Calculated properties

AsGaIn2P2 (I-4m2)
functional: PBE0@PBE
computed band gap: 1.73 eV

HfTiN2 (P4/mmm)
functional: vdW-DF
computed band gap: 0.00 eV

BrPTi (P3m1), biaxial ε_∥ = -1.5%, (0001) plane
functional: HSE06
computed band gap: 1.67 eV

Ba2ZrTiO6 (P4/mmm), +2% biaxial strain in the (100) plane
functional: GGA-PBEsol
computed band gap: 2.11 eV
experiment: unstrained Ba2ZrTiO6 (alloy, Pm-3m): band gap 3.3 eV (diffuse reflectance)

GeO4Ti (P-42_1m), at the lattice parameters of HfGeO4
functional: r²SCAN
computed band gap: 1.74 eV

S2Se2TaW (P3m1), biaxial ε_∥ = -1.5%, (0001) plane
functional: r2SCAN+rVV10
computed band gap: 0.00 eV

MgCu2-type Al2Ca
functional: RPBE
computed band gap: 0.00 eV

ordered AlP0.5Sb0.5 (R3m)
functional: PW91
computed band gap: 0.42 eV

Fe2PdRu (P4/mmm), at a pressure of 6 GPa
functional: r²SCAN
remark: doubtful
computed band gap: 0.00 eV

YSc3GaN5 (Cm)
functional: LDA
computed band gap: 0.35 eV

SrAl2TiO6 (R32), at 1.5 GPa
functional: PBE0
computed band gap: 3.83 eV

PZT 50/50 (I4/m)
functional: r²SCAN
computed band gap: 2.47 eV

AgAlNi2 (F-43m), at a pressure of 12 GPa
functional: LDA
computed band gap: 0.00 eV

ordered Ga0.5Al0.5N (P3m1)
functional: GW (G₀W₀@PBE)
computed band gap: 4.30 eV

Si5Ge3 (P-43m), -2.25% uniaxial strain along [110], other dimensions held
functional: GW (G₀W₀@PBEsol)
computed band gap: 0.66 eV

Zr2MoN3 (I4/mmm)
functional: GGA-PBE
computed band gap: 0.00 eV